Simulation summary

Formula; Space group; Case; measured; Theory; Remark; E_form [eV atom⁻¹]
SnSb2Te4; R-3m, no. 166; -; formation enthalpy = -143.6 kJ/mol (powder, 298 K, EMF of concentration cells); DFT-LDA; -; -0.18
CdCl2-type NiCl2; -; -; formation enthalpy = -75.5 kcal/mol, or -1.09 eV/atom (298 K); MACE-MPA-0 (machine-learned potential); doubtful: it includes the strain energy of another functional's geometry; -0.69
Ge2Sc2S5; -; two-dimensional (2D) nanosheet; -; DFT (PBEsol); -; -1.18
TaNb4P5; R-3m, no. 166; -; -; DFT (r2SCAN); doubtful: it includes the strain energy of another functional's geometry; -0.66
InB3N4; C2/m; -; -; PET-OMAD-S (machine-learned potential); doubtful: it includes the strain energy of another functional's geometry; -0.49
W4GeC3; P-43m, no. 215; -; -; DFT (r2SCAN); doubtful: it includes the strain energy of another functional's geometry; 0.44
La2O3; P6/mmm, no. 191; initialized in the P321 phase; La2O3 (A-type hexagonal, P-3m1): formation enthalpy = -1793.7 kJ/mol, or -3.7181 eV/atom; DFT (PBE); -; -3.24
SnSi2O6; C222, no. 21; -; -; DFT (PBE); -; -2.21
SnSi3Ge4; I212121, no. 24; -; -; DFT (r2SCAN); -; 0.05
GeSiO4; P63mc; -; -; AM05; doubtful: it includes the strain energy of another functional's geometry; -1.91
LaV4Ag3O12; C2/m, no. 12; -; -; PBE+U; -; -2.08
TlCuO; Cmme; -; -; SevenNet-0 (machine-learned potential); doubtful: it relaxed to a cell whose proportions differ from the given one's by over 8%; -0.45